With optB86b-vdW, we obtain for Sc3InN4 [Pm-3m] (at 5 GPa) a computed bandgap energy of 0.40 eV.
Calculations on MgCd2WO6 [R3] (at 5 GPa) with hybrid DFT (HSE06) yield a computed bandgap energy of 4.10 eV.
Calculations on Zn3CoN [P4/mmm] (uniaxially strained by +2% along [001], zero transverse strain) with SCAN+rVV10 yield a computed bandgap energy of 0.00 eV.
Calculations on La3AlO [Pm-3m] ([110]–[001] shear strain: +3.38%) with LAK yield a computed bandgap energy of 0.00 eV.
With evGW@r2SCAN, we obtain for Sc2BiSb5S12 [P1] a computed bandgap energy of 2.88 eV.
Calculations on BeCdHgZnS4 [Pm] with GW (G0W0@r2SCAN) yield a computed bandgap energy of 2.50 eV.
With hybrid DFT (HSE06), we obtain for ordered Ba0.5Sr0.5Ge2As2 [P2/m] (fixed BaSrGe4P4 cell) a computed bandgap energy of 0.00 eV.
Calculations on BaCu2Ga2 [I4/mmm] with HSEsol yield a computed bandgap energy of 0.00 eV.
As measured, In0.5Ga0.5P (alloy, F-43m) has a band gap of 1.9 eV (298 K, direct, random alloy (disordered Ga/In)). Calculations on ordered In0.5Ga0.5P [Cm] with HISS yield a computed bandgap energy of 2.12 eV.
Calculations on YGa3 [Pm-3m] with HSEsol yield a computed bandgap energy of 0.00 eV.
With r2SCAN+rVV10, we obtain for stannite Cu2CdGeTe4 (pressure: 1.5 GPa) a computed bandgap energy of 0.19 eV.
With SOGGA11, we obtain for Nb3CN2 [Cm] a computed bandgap energy of 0.00 eV.
Calculations on Al3PAsSb [Cm] with mBJ yield a computed bandgap energy of 1.50 eV.
Calculations on Cs2MoOBr5 [I4mm] (under biaxial strain of -1.5% in the (001) plane) with N12-SX yield a computed bandgap energy of 2.18 eV.
With rMS-RPBEl, we obtain for SnPt2S2Te4 [C2/m] a computed bandgap energy of 0.00 eV.
With M06-HF, we obtain for Li2YRhO4 [P2/m] (fixed Li2ScRhO4 cell) a computed bandgap energy of 11.52 eV.
With GLLB-SC, we obtain for SnZr2S3Se3 [P3m1] a computed bandgap energy of 1.32 eV.
Calculations on Ga7P3As2Sb2 [R3m] with hybrid DFT (HSE06) yield a computed bandgap energy of 0.29 eV.
Calculations on LuNiZn4 [P-6m2] with DFT-PBEsol yield a computed bandgap energy of 0.00 eV.
With hybrid DFT (HSE06), we obtain for GaAl3Sb4 [R3m] a computed bandgap energy of 1.29 eV.
With hybrid DFT (HSE06), we obtain for Heusler MgNi2In [Fm-3m] a computed bandgap energy of 0.00 eV.
In the lab, Mg0.5Zn0.5O (alloy, P63mc) shows a band gap of 4.5 eV (film). With hybrid DFT (HSE06), we obtain for ordered Mg0.5Zn0.5O [R3m] (pressure: 10 GPa) a computed bandgap energy of 3.60 eV.
Calculations on GaAl4N2As3 [R3m] (under biaxial strain of +0.75% in the (0001) plane) with hybrid DFT (HSE06) yield a computed bandgap energy of 0.00 eV.
Calculations on Mg2Zn2S3Te [P3m1] (at 2 GPa) with DFT (r2SCAN) yield a computed bandgap energy of 0.69 eV.
With hybrid DFT (HSE06), we obtain for YNi2Ga2C [P4/mmm] a computed bandgap energy of 0.00 eV.
Calculations on Ga4NP2Sb [P3m1] (uniaxial [1-100] strain of -1%) with HISS yield a computed bandgap energy of 0.00 eV.
Calculations on CSi3 [P-6m2] (under biaxial strain of +2.25% in the (0001) plane) with hybrid DFT (HSE06) yield a computed bandgap energy of 0.00 eV.
With WC, we obtain for Sc2ZrGaO [P4/mmm] a computed bandgap energy of 0.00 eV.
Calculations on ZrTi2Ni3Si3 [P3m1] (fixed ZrTi2Pt3Si3 cell) with hybrid DFT (HSE06) yield a computed bandgap energy of 0.77 eV.
With hybrid DFT (HSE06), we obtain for MgZnGeO4 [Cmc2_1] a computed bandgap energy of 4.08 eV.
Calculations on ordered MgVI0.5Br3.5 [Cm] with HSE06+D3(BJ) (remark: not the ground state) yield a computed bandgap energy of 3.82 eV.
Experiment gives SrSnO3 (Pnma) a band gap of 4.16 eV. Calculations on SrSnO3 (strontium tin oxide) [Cmcm] with AM05 yield a computed bandgap energy of 2.39 eV.